Compound & Space group & System & Theory & Remark & Result & expt. \\
\hline
InB$_{3}$N$_{2}$P$_{2}$ & P2$_{1}$/m, monoclinic & fixed GaB$_{3}$N$_{2}$P$_{2}$ cell & PBE+D3(BJ) & - & mean distance to the nearest neighbour 1.682 Å; mean distance from the In site to its 3 nearest neighbours 2.007 Å & - \\
Ge$_{3}$Si$_{3}$N$_{8}$ & P$\bar{6}$, hexagonal & +1% biaxial strain parallel to (0001) & DFT (PBEsol) & - & mean in-plane stress, positive in tension 4.606 GPa & - \\
In5P2As3 & R3m & - & DFT-LDA & - & formation energy -0.20 eV/atom & - \\
GeSiCSn & R3m, rhombohedral & -1% biaxial strain parallel to (0001) & DFT (PBE) & - & density of states within about 0.2 eV of the Fermi level 0.053 states/eV per atom; energy relative to the unstrained cell 2.801 meV/atom; mean in-plane stress, positive in tension -2.250 GPa & - \\
AlGaSe$_{2}$Te & R3m, rhombohedral & - & PBE+D3 & - & density of states at the Fermi level 0.265 states/eV per atom & - \\
Pt$_{3}$Fe & P4/mmm, tetragonal & - & DFT-LDA & - & density of states within about 0.4 eV of the Fermi level 1.029 states/eV per atom; largest spin moment on one atom 3.046 μB & Pt3Fe (Pm-3m): ordered moment 3.3 μB (for Fe, neutron diffraction) \\
In$_{4}$Ga$_{2}$As$_{3}$Sb$_{3}$ & C2, monoclinic & - & PET-OMAD-S+D3(BJ) (machine-learned potential) & - & volume 28.2 Å³/atom & - \\
NbMo$_{3}$S$_{7}$Se & Pm, monoclinic & -3% biaxial strain parallel to (001) & r²SCAN+D3(BJ) & - & density of states within about 0.4 eV of the Fermi level 0.307 states/eV per atom; energy relative to the unstrained cell 30.31 meV/atom; mean in-plane stress, positive in tension -8.877 GPa & - \\
Zr$_{4}$Al$_{3}$ & P6/mmm, hexagonal & -1.2% biaxial strain parallel to (0001) & LAK & - & density of states within about 0.2 eV of the Fermi level 0.442 states/eV per atom & - \\
Y$_{2}$ScInN$_{4}$ & R3m, rhombohedral & - & LAK & - & hole mass (harmonic mean over directions) 0.464 m_e & - \\
pyrochlore Cd$_{2}$Sb$_{2}$O$_{7}$ & - & - & HSE06@PBE & - & theoretical band gap 2.13 eV & - \\
ZrWTaC3 & No. 156 & - & revPBE & - & density of states within about 0.2 eV of the Fermi level 0.344 states/eV per atom & - \\
PbHfO3 & Amm2 & +2.4% biaxial strain in the (100) plane & DFT (PBEsol) & - & volume 14.6 Å³/atom & unstrained PbHfO3 (Pbam): volume 14.10 Å³/atom (100 K, diffraction) \\
Ti2SiGe & Pmmm & - & DFT-LDA & doubtful & density of states at the Fermi level 0.514 states/eV per atom & - \\
CuAu-I ordered InGaAs$_{2}$ & - & under 3 GPa & DFT-LDA & without LO-TO splitting & highest zone-center phonon frequency 262 cm-1 & - \\
Hg2PBr & R3m & - & DFT (PBEsol) & - & density 7.270 g/cm³; mean distance to the nearest neighbour 2.556 Å; lattice constant a 4.300 Å; lattice constant c 21.92 Å; mean distance from the Br site to its 4 nearest neighbours 2.969 Å & - \\